| Formula | Space group | Method | Remark | ΔEf [eV atom⁻¹] | expt. |
|---|---|---|---|---|---|
| B2 RuTi | Pm-3m | DFT-LDA | - | -0.76 | formation enthalpy = -154 kJ/mol (calorimetry) |
| tetragonal ordered PbS0.5Se0.5 | P4/mmm | SCAN | doubtful: it includes the strain energy of another functional's geometry | -0.58 | - |